DFT results

Calculations on perovskite KZnF3 (Pm-3m) with HSEsol yield a volume of 13.0 Å3/atom. In the lab, KZnF3 (Pm-3m) shows a volume of 13.29 Å³/atom (diffraction).
With PBEsol, at 300 K with vibrations, on the crystal relaxed again in that, we obtain for cubic Hf3N4 (I-43d) a volume of 10.6 Å3/atom. Experimentally, it has a volume of 10.75 Å³/atom (diffraction).
Calculations on perovskite barium zirconium trisulfide (Pnma) with B3LYP yield a volume of 25.9 Å3/atom.
Calculations on rock-salt zirconium(III) nitride with revTPSS yield a volume of 12.0 Å3/atom. In the lab, it shows a volume of 11.99 Å³/atom (diffraction).
With PBEsol, we obtain for K2SiO3 (potassium metasilicate) (P2_1/c) a volume of 16.6 Å3/atom. As measured, K2SiO3 (P21/c) has a volume of 16.80 Å³/atom (diffraction).
Calculations on CsCl-type ruthenium monoaluminide with r²SCANh yield a volume of 13.1 Å3/atom. When it is measured, the volume is 13.39 Å³/atom (diffraction).
With vdW-DF3-opt2, we obtain for BiSeI (bismuth selenide iodide) (Pnma) a volume of 32.5 Å3/atom. In the lab, BiSeI (Pnma) shows a volume of 32.34 Å³/atom (293 K, diffraction).
Calculations on YNiAl2 (Cmcm) with vdW-DF-cx yield a volume of 17.5 Å3/atom.
Calculations on Cs3Sb2I9 (P-3m1) with LAK yield a volume of 48.1 Å3/atom. Experiment gives it a volume of 46.04 Å³/atom (diffraction).
Calculations on chalcopyrite ZnSnP2 (I-42d) with PBE+D3 yield a volume of 22.4 Å3/atom.
With B3LYP, we obtain for ferruccite (NaBF4) (Cmcm) a volume of 12.4 Å3/atom. Experimentally, it has a volume of 12.11 Å³/atom (diffraction).
With revPBE, we obtain for K4Nb2S11 (Pca2_1) a volume of 30.3 Å3/atom. As measured, K4Nb2S11 (Pca21) has a volume of 25.87 Å³/atom (293 K, diffraction).
Calculations on zircon-type lutetium vanadate (I4_1/amd) with r²SCAN+D4 yield a volume of 12.7 Å3/atom. Experiment gives it a volume of 12.80 Å³/atom (298 K, diffraction).
With HSE06, we obtain for L12 LaPd3 a volume of 18.5 Å3/atom. In the lab, it shows a volume of 18.85 Å³/atom (diffraction).
With rVV10, we obtain for LiGaS2 (lithium gallium disulfide) (Pna2_1) a volume of 20.4 Å3/atom. Experiment gives it a volume of 20.01 Å³/atom (diffraction).
Calculations on orthorhombic palladium diselenide with OFR2 yield a volume of 21.8 Å3/atom. When it is measured, the volume is 21.20 Å³/atom (diffraction).